Crystal & Symmetry & System & expt. & Method & Remark & Ionization potential [eV] \\
\hline
ZnSe (zinc(II) selenide) & R3m, No. 160 & (11-20) surface plane, 9.9 Å film & ZnSe (F-43m): ionisation energy 6.82 eV (vacuum-cleaved surface) & HSE06 & - & 6.38 \\
HgNa2F4 & C2/m, No. 12 & (001) surface plane, 10.2 Å film & - & GGA-PBEsol & - & 6.57 \\
SnZrS4 & - & neutral S on the Sn site (S_Sn) in a sheet, 36-atom cell & - & HSE12s & doubtful & 7.31 \\
HfS2Br2 & - & two-dimensional (2D) nanosheet & - & GGA-PBEsol & - & 6.06 \\
InSbSe3 & Cmc21, No. 36 & two-dimensional (2D) nanosheet, 1 layer & - & SCAN & - & 5.35 \\
FeSbSe & P21/c & (010) surface, 6.0 Å film & - & r²SCAN & - & 4.91 \\
Li2PbO3 (lithium metaplumbate) & - & (010) thin film, about 14 Å thick, with Sn for the outermost Pb & - & GGA-PBEsol & - & 5.85 \\
CrSCl (chromium sulfide chloride) & Pmmn, No. 59 & two-dimensional (2D) nanosheet, 1 layer & - & HSE06 & - & 7.48 \\
ZrF4 (zirconium fluoride) & P21/c, No. 14 & (001) surface plane, 3.8 Å film & - & WC & - & 10.05 \\
ordered GeS0.5Se0.5 & Pmc21, No. 26 & two-dimensional (2D) nanosheet, 2 layers & GeS0.5Se0.5 (alloy, Pnma): ionisation energy 5.6 eV (XPS) & rev-vdW-DF2 & doubtful & 4.76 \\
ZnAs2 (zinc diarsenide) & P21/c, No. 14 & (001) surface plane, 7.8 Å film & - & HSE12 & - & 5.17 \\
CsCaBr3 (caesium calcium bromide) & Cmcm, No. 63 & (110) surface plane, 12.4 Å film & - & HISS & - & 7.51 \\
CV2 & - & (110) film, about 7 Å thick & - & TASK & - & 2.25 \\
chalcopyrite zinc germanium nitride & - & (110) surface plane, 4.8 Å film & - & HSEsol & - & 6.49 \\
In2SrI4 & C2/m, No. 12 & (100) surface plane, 18.2 Å film & - & PBEsol+D3(BJ) & - & 5.73 \\
Rb2TeO2F4 & C2/m & (110) surface, 20.7 Å film & - & HISS & - & 7.71 \\